At the LDA level, Ag1 I2 Tl1 (I4/mcm, No. 140) (under 1 GPa) shows a theoretical energy band gap of 1.30 eV.
At the HSE06 level, Ag1 Pd1 Rh1 Ti1 (Pmmm, No. 47) (in the ZrRhPdAg lattice) shows a theoretical energy band gap of 0.00 eV.
At the HSE06 level, cubic perovskite strontium ferrate(IV) (Pm-3m, No. 221) (+3% uniaxial deformation along [001]) shows a theoretical energy band gap of 0.00 eV. In the lab, SrFeO3 (Pm-3m) shows a band gap of 0.0 eV (film, ellipsometry).
According to HSE06, Pt2Pd3Cu (P4/mmm) has a theoretical energy band gap of 0.00 eV.
At the LAK level, LISe (R-3m, No. 166) shows a theoretical energy band gap of 1.56 eV. In the lab, LiInSe2 (orthorhombic, Pna21) shows a band gap of 2.86 eV (direct).
According to HSE06, Ga1 Ni2 Y2 (Immm, No. 71) (biaxially strained by +0.75% in the (001) plane) has a theoretical energy band gap of 0.00 eV.
At the evGW0@r2SCAN level, Bi3 Sc1 Se6 (R3m, No. 160) shows a theoretical energy band gap of 1.13 eV.
At the BLYP+D3 level, Ba1 I1 S1 (C2/m, No. 12) shows a theoretical energy band gap of 1.23 eV.
According to PBE0+SOC, MgIn2SnAs4 (I-42m) (at 0.5 GPa) has a theoretical energy band gap of 1.39 eV.
According to HSE06, MgCdSi2P4 (I-4) has a theoretical energy band gap of 2.14 eV.
At the GGA-PBEsol level, Pt2Cu3 (R-3m) (-1.2% biaxial strain in the (0001) plane) shows a theoretical energy band gap of 0.00 eV.
According to GGA-PBEsol, Cd3 S1 Se2 (I-4m2, No. 119) has a theoretical energy band gap of 0.61 eV.